Simulation summary

Ta₃Ni (Pm-3n) / HSE06 / bulk modulus B: 215 GPa
Ti₂ScN (R-3m) / MACE-MPA-0 (machine-learned potential) / bulk modulus B: 125 GPa
LiVOsSn (F-43m) / PBEsol / bulk modulus B: 175 GPa
ordered Cd₀.₂₅Zn₀.₇₅S₀.₅Te₀.₅ (R3m) / Stillinger-Weber (force field) / bulk modulus B: 86 GPa
FeRh₂Ga₃ (P4/mmm), cell parameters taken from FeRh₂Al₃ / r2SCAN / bulk modulus B: 233 GPa
Au₅Al₃ (Cmmm) / PET-OMat-S (machine-learned potential) (remark: doubtful: it relaxed to a cell whose proportions differ from the given one's by over 8%) / bulk modulus B: 118 GPa
WN (P6₃mc) / PBEsol / bulk modulus B: 321 GPa [experimental value: WN (P-6m2): bulk modulus = 342 GPa (powder, hydrostatic volume compression)]
rock-salt GaN (Fm-3m) / PET-MAD-S 1.6 (machine-learned potential) / bulk modulus B: 255 GPa [experimental value: bulk modulus = 208 GPa (NaCl type, high-pressure phase, equation-of-state fit, high-pressure X-ray diffraction)]
Ca₅PdAg₄ (P4/mmm) / HSE06 / bulk modulus B: 38 GPa
Sc₃Rh₂Pt (P4/mmm) / r2SCAN / bulk modulus B: 150 GPa
PbZrN₂ (R-3m), cell parameters taken from CaZrN₂ / PBEsol / bulk modulus B: 257 GPa
CuAlTe2 (Pm) / rev-vdW-DF2 / bulk modulus B: 24 GPa